First-principles data

With PBEsol, we obtain for monoclinic K2CdSnS4 (space group C2) a volume of 28.0 Å³ per atom.
Calculations on orthorhombic ZrBr2Cl (space group Cmcm) with r2SCAN+rVV10 yield a formation energy of -1.76 eV per atom.
With r2SCAN+rVV10, we obtain for Tl2CaS2 (space group P-3m1) a density of 6.23 g/cm³ and a cohesive energy of 3.85 eV/atom.
With r²SCAN, we obtain for BaAl3Si (space group I4mm) a volume of 22.5 Å³ per atom.
Calculations on LaTiNbO6 (space group P212121) with at 0 K, r2SCAN yield a largest clamped Pockels coefficient r of 5.56 pm/V, a clamped n³r in the best direction of 65.4 pm/V and a largest clamped n³r over the permittivity along the field of 1.13 pm/V.
Calculations on cubic CuS (space group F-43m) with r²SCAN yield a width of the clear window above the lowest plasmon of 0.08 eV, a width of the hyperbolic range of photon energy of 0.00 eV, a chroma C* of 63, a lightness L* of 90, a redness a* of -5 and a yellowness b* of 63.
With r²SCAN, we obtain for orthorhombic LiTi3N4 (space group Cmmm) a net magnetic moment of 0.00 μB per atom.
With r²SCAN, we obtain for triclinic RbNbIF5 (space group P1) a density of 3.39 g/cm³ and a cohesive energy of 4.55 eV/atom.
With r²SCAN, we obtain for trigonal KY2PS2 (space group P-3m1) a density of 3.46 g/cm³, an energy above competing phases of 6 meV/atom and a cohesive energy of 5.14 eV/atom.
With HSE06, we obtain for AgInP2Se6 (space group R3) a computed least direct gap of 1.66 eV.
With r²SCAN, we obtain for trigonal CsSrBiO3 (space group P3) a formation energy of -1.98 eV per atom.
Calculations on NaCuO (space group I4/mmm) with r2SCAN+rVV10 yield a volume of 14.6 Å³ per atom. In experiments on it, the volume is 15.27 Å³/atom (diffraction).